Sn4Au (space group C2/c, monoclinic), neutral hydrogen interstitial, cell size N_atoms = 30 by PBEsol → largest shift of a host atom 0.394 Å
B1 HfC(001), film thickness 9.3 Å by LDA (remark: doubtful: it includes the strain energy of another functional's geometry) → surface energy 2.16 J/m2; vs measured: HfC (phase not stated): mean surface energy = 1.825 J/m² (1773 K, multiphase equilibrium)
InCsTe3 (space group P2_1/c, monoclinic) by PBEsol (remark: doubtful) → lattice constant b 13.09 Å
rh-In2O3(10-11), film thickness 9.2 Å by HSE06@PBE → ionization energy 7.97 eV; vs measured: In2O3 (Ia-3): ionisation energy = 8.15 eV
ordered In0.4Ga0.4Al0.2Sb (space group C2, monoclinic), lead dopant on a gallium site (site 2 of 2), on 1 of 6 sublattice sites by PET-OMat-S (machine-learned potential) → substitution energy 0.78 eV
Al2Ag3Ni3 (space group Pmm2, orthorhombic) by PET-OMat-S (machine-learned potential) → shear modulus (Hill average) 35.17 GPa, Young's modulus (Hill average) 96.85 GPa
MoHfCN(11-20) (space group P3m1, trigonal), film thickness 8.9 Å by PBE → work function 4.01 eV
atokite (SnPd3), (111) surface plane, film thickness 11.5 Å by PBEsol → work function 4.79 eV
Al2NP(11-20) (space group P3m1, trigonal), film thickness 5.2 Å by r2SCAN → surface energy 0.79 J/m2
hexagonal LaCl3 (space group P6_3/m, hexagonal), selenium dopant on a chlorine site, on 1 of 18 sublattice sites by PBE → net spin moment of the cell 0.999 μB, largest spin moment on one atom 0.475 μB
Zn4TeSe3 (space group P-43m) by PBE → bulk modulus 52 GPa
orthorhombic TlI, bromine dopant on an iodine site, on 1 of 12 sublattice sites by HSE06@PBE → computed widest gap near the Fermi level 2.689 eV, computed gap between filled and empty levels 2.689 eV; vs measured: undoped TlI (Cmcm): band gap = 2.87 eV (single crystal, 2 K, polarised reflectance)
ordered Sr0.5Ca0.5CO3 (space group Pmc2_1, orthorhombic) by r2SCAN → lattice constant a 5.263 Å, lattice constant b 6.407 Å, lattice constant c 7.342 Å, density 3.323 g/cm³, mean distance to the nearest neighbour 1.524 Å, mean distance from Ca to its 7 nearest neighbours 2.419 Å; vs measured: a = 5.214, b = 6.43, c = 7.301 Å (diffraction, on the paper's own axes)
Li2FCl(11-20) (space group P3m1, trigonal), film thickness 10.7 Å by optB88-vdW → surface energy 0.15 J/m2
Ga2Ta3Sc3N2 (space group Amm2, orthorhombic) by RPBE (remark: doubtful: it includes the strain energy of another functional's geometry) → formation energy -0.81 eV/atom
α-GeTe (space group R3m, rhombohedral) by RPBE → computed smallest direct gap 0.730 eV
W3Zr2HfN6 (space group P-6, hexagonal) by PBEsol → volume 11.6 Å³/atom
Hf2MgN3I (space group P4/mmm, tetragonal) by PBEsol (remark: doubtful: it includes the strain energy of another functional's geometry) → formation energy -1.42 eV/atom
AlBSb2(11-20) (space group R3m, rhombohedral), film thickness 6.0 Å by WC → density of states within about 0.2 eV of the Fermi level 0.225 states/eV per atom
Bi2Se3O10 (space group C2/c), neutral O vacancy (site 2 of 5), 30-atom cell by RPBE → computed widest gap near the Fermi level 2.710 eV, computed gap between filled and empty levels 2.710 eV
InGaS3 (space group R32) by HSE06 → computed widest gap near the Fermi level 1.460 eV, computed gap between filled and empty levels 1.460 eV; vs measured: InGaS3 (P61): band gap = 2.73 eV (imaging spectroscopic ellipsometry)
beta-Ga2O3 (space group C2/m), (100) surface, 6.0 Å film by r2SCAN → surface energy 0.64 J/m2
Zr3Mg(111) (space group Pm-3m, cubic), film thickness 7.7 Å by PW91 (remark: doubtful: it includes the strain energy of another functional's geometry) → surface energy 1.52 J/m2
InGa5As5Sb (space group P3m1), neutral Sb-on-Ga antisite (site 5 of 5), 36-atom cell by PBE (remark: doubtful) → net spin moment of the cell 0.269 μB, largest spin moment on one atom 0.025 μB